First-principles data

Formula; Space group; System; expt.; Functional; Remark; Result
high-temperature Ru2Ge3; -; r²SCAN-relaxed geometry; band gap = 0.34 eV (tetragonal (high-temperature), high-temperature phase, from resistivity, resistivity vs temperature); DD-RSH-CAM with spin-orbit coupling; -; calculated direct band gap 0.54 eV
Bi2Ge3O9; P63/m; -; -; DFT-LDA; -; "C33 89.4 GPa; C44 27.3 GPa; C66 46.0 GPa"
bixbyite yttrium oxide; -; -; band gap = 5.6 eV (approximate); DFT (PBEsol); -; calculated band gap 4.11 eV
orthorhombic beryllium silicon nitride; -; -; -; LAK; -; "shear modulus (isotropic average) 194 GPa; Young's modulus (isotropic average) 455 GPa; orientation-averaged Poisson's ratio 0.172; C11 531 GPa; C12 115 GPa; C13 71.1 GPa"
alpha-potassium bifluoride; -; -; -; revPBE; the highest polar mode's; frequency of the q = 0 transverse optical mode 1344 cm^-1
hcp cadmium; -; -; a = 2.97 Å (hcp); optB88-vdW; -; "unit-cell edge length a 3.000 Å; c-axis length 5.795 Å"
rhenium tetraboride (ReB4); P63/mmc; -; -; optB86b-vdW; -; enthalpy of formation -0.18 eV per atom
ilmenite NiTiO3; R-3; -; -; HSE06+D3; "D3 may have made this false; the highest of several in any direction"; Γ-point LO phonon wavenumber 807 cm^-1
CsCu2I3; Cmcm; -; volume = 35.30 Å³/atom (diffraction); HSE06+D3; -; atomic volume 32.7 Å3/atom
LaNi12B6; Cmc21; -; -; r2SCAN meta-GGA; -; cohesive energy (Ec) 5.49 eV per atom
tetragonal CsAuI3 perovskite; I4/mmm; -; -; vdW-DF3-opt2; -; enthalpy of formation -0.72 eV per atom
Li2In2SiSe6; Cc; -; -; BLYP; -; enthalpy of formation -0.79 eV per atom